K4CuFeF8 (P4/mmm)
functional: PBE+U
ΔEf: -2.71 eV atom⁻¹

EuPd2Ge2 (P4/nmm)
functional: PBE
lattice parameter along the a axis: 4.364 Å
unit cell dimension c: 10.28 Å
volumetric mass density: 8.650 g/cm3
average nearest-neighbour interatomic distance: 2.683 Å
minimum distance from Eu to its nearest neighbors: 3.313 Å
longest Eu bond length in the first coordination shell: 3.398 Å

Sr4AuInN2 (Amm2), +2.4% strain applied along the [100] axis
functional: PBE
density of states within about 0.2 eV of the Fermi energy: 0.264 states/eV per atom
strain energy: 3.100 meV atom⁻¹
σ_uniaxial (tensile > 0): 1.677 GPa

HfZrGe2O8 (I-4)
functional: PBE
electron effective mass m*: 0.82 mₑ

Be (P63/mmc)
functional: rSCAN
average volume per atom: 8.0 A^3/atom
experiment: volume = 8.11 Å³/atom (diffraction)

Mn3Fe3Ge2 (R-3m)
functional: PBE
remark: doubtful
average volume per atom: 11.8 A^3/atom

InAsAl2N4 (P-42m)
functional: SevenNet-0 (machine-learned potential)
remark: doubtful: the cell is unstable against strain in DFT
elastic stiffness c11: 226.3 GPa
elastic stiffness c12: 136.1 GPa
elastic stiffness c13: 146.1 GPa
elastic stiffness c33: 244.2 GPa
elastic stiffness c44: -15.91 GPa

HfVSe4, free-standing 2D crystal
functional: PBEsol
lattice parameter along the a axis: 3.514 Å
b: 6.103 Å
average nearest-neighbour interatomic distance: 2.540 Å
vertical distance between the top and bottom atoms: 3.228 Å
minimum distance from Hf to its nearest neighbors: 2.626 Å
longest Hf bond length in the first coordination shell: 2.629 Å

GaAl2P3 (P3m1)
functional: PBE
harmonic average of the effective mass of holes over crystal directions: 0.347 mₑ

HfCrN2 (P-6)
functional: PBE
density of states within about 0.4 eV of the Fermi energy: 0.460 states/eV per atom

NbMo7N8 (P3m1), -2% strain applied along the [0001] axis
functional: SevenNet-l3i5 (machine-learned potential)
average volume per atom: 10.4 A^3/atom

Ca2BiTaO6 (P4/mmm)
functional: PBEsol
average volume per atom: 14.9 A^3/atom

WMo3Ir2Pt2 (Pmm2)
functional: PET-OMAD-S (machine-learned potential)
remark: without LO-TO splitting
highest-frequency Γ mode without LO–TO splitting: 241 1/cm

LuBi2O4Cl (P4/mmm), (001) in-plane biaxial strain of -1%
functional: PBEsol+D3
average volume per atom: 15.5 A^3/atom
experiment: unstrained LuBi2O4Cl (P4/mmm): volume = 16.18 Å³/atom (diffraction)

Mn3Co3AsP2 (P-6)
functional: PET-OMat-S (machine-learned potential)
VRH shear modulus G: 81.14 GPa
E_Hill: 208.5 GPa
elastic stiffness c11: 271.5 GPa
elastic stiffness c12: 107.7 GPa
elastic stiffness c13: 108.4 GPa
elastic stiffness c33: 264.0 GPa

Al3PAsSb (Imm2), on the lattice of Ga3PAsSb
functional: PBE
average nearest-neighbour interatomic distance: 2.490 Å
mean bond length between the Al site and its 4 nearest neighbours: 2.524 Å

In4TeSeS2 (P3m1), P3m1 site ordering, fraction of unlike pairs = 0%
functional: LDA
remark: doubtful: it includes the strain energy of another functional's geometry
relative energy vs. the P3m1 ordering with 12% heteroatomic pairs: -0.515 meV atom⁻¹

LiCaGaF6 (P-31c)
functional: PBE+D3
computed band-gap energy: 6.38 eV

BaSiSO6 (F-43m)
functional: LDA
lowest optical phonon frequency at Γ (imaginary shown as negative): -349.1 1/cm

ZrS2 (I-42d)
functional: PBEsol
bulk modulus B: 8 GPa
experiment: ZrS2 (P-3m1): bulk modulus = 32.7 GPa (powder, synchrotron XRD without pressure medium)

TaNbN2 (Imm2)
functional: PET-OMAD-S (machine-learned potential)
average volume per atom: 10.7 A^3/atom

Ca2TiRuO6 (P4/mmm)
functional: PBE
average volume per atom: 11.8 A^3/atom

BaHgGeSe4 (Ama2), +1.8% shear deformation between [001] and [010]
functional: HSE06@PBE
computed band-gap energy: 2.22 eV
experiment: unstrained BaHgGeSe4 (Ama2): band gap = 2.49 eV (powder)

Mo4SSe3Te4 (P3m1)
functional: PET-OMat-S+D3(BJ) (machine-learned potential)
lowest optical phonon frequency at Γ (imaginary shown as negative): 17.65 1/cm

HfZrW2Mo2 (Imm2), (001) in-plane biaxial strain of +1.5%
functional: SCAN
density of states within about 0.2 eV of the Fermi energy: 0.472 states/eV per atom

PtNiSi2 (Pmc21), +3.6% uniaxial strain along [010], other dimensions held
functional: r2SCAN
remark: doubtful
strain energy: 14.10 meV atom⁻¹

KBiO3 (Pm-3m), cell parameters taken from KNbO3
functional: HSE06
computed band-gap energy: 0.00 eV
experiment: unstrained KBiO3 (phase not stated): band gap = 2.04 eV

Y4Bi3Sb (Pm-3m), +1.5% shear deformation between [110] and [001]
functional: r2SCAN
lowest optical phonon frequency at Γ (imaginary shown as negative): 52.26 1/cm

HfZrTiN3 (P3m1), (0001) in-plane biaxial strain of -1.5%
functional: PW91
density of states within about 0.2 eV of the Fermi energy: 0.345 states/eV per atom

Pb3GeSi6 (R3m), cell parameters taken from Sn3GeSi6
functional: PBEsol
average nearest-neighbour interatomic distance: 2.429 Å
mean bond length between the Pb site and its 4 nearest neighbours: 2.592 Å

GeSiCSn (R3m)
functional: r2SCAN
density of states within about 0.2 eV of the Fermi energy: 0.338 states/eV per atom
Fermi velocity averaged over the Fermi surface: 8.670 10⁵ m/s

SrCaSn2O6 (Fm-3m), at 7.5 gigapascals
functional: HSE06
computed Eg^dir: 4.016 eV